Cu2SiGeAs2Te2 (space group R3m), 2 + 2 superlattice
functional: HSE
remark: doubtful: it includes the strain energy of another functional's geometry
formation energy: -0.07 eV atom⁻¹

A15 GaMo3
functional: PET-MAD-S 1.6 (machine-learned potential)
formation energy: -0.18 eV atom⁻¹
lab value: formation enthalpy -66.4 kJ/mol, or -0.172 eV/atom (powder, high-temperature direct synthesis calorimetry)

CdZnCr2Hf4 (space group Pmmm), 2/2 SL
functional: HSE
formation energy: 0.21 eV atom⁻¹

NiLi4 (space group I4/mmm)
functional: r²SCAN
remark: doubtful: it includes the strain energy of another functional's geometry
formation energy: 0.09 eV atom⁻¹

Al2Pt3Co (space group Cm)
functional: PET-OMat-S (machine-learned potential)
formation energy: -0.61 eV atom⁻¹

Bi4TeSeS (space group R3m), 1/1 SL
functional: LDA
remark: doubtful: it includes the strain energy of another functional's geometry
formation energy: -0.24 eV atom⁻¹

Rh2La2B2CN (space group P4mm), 1/1 SL
functional: r²SCAN
formation energy: -0.94 eV atom⁻¹

zeta-Ta4C3 (space group R-3m)
functional: HSE
formation energy: -0.79 eV atom⁻¹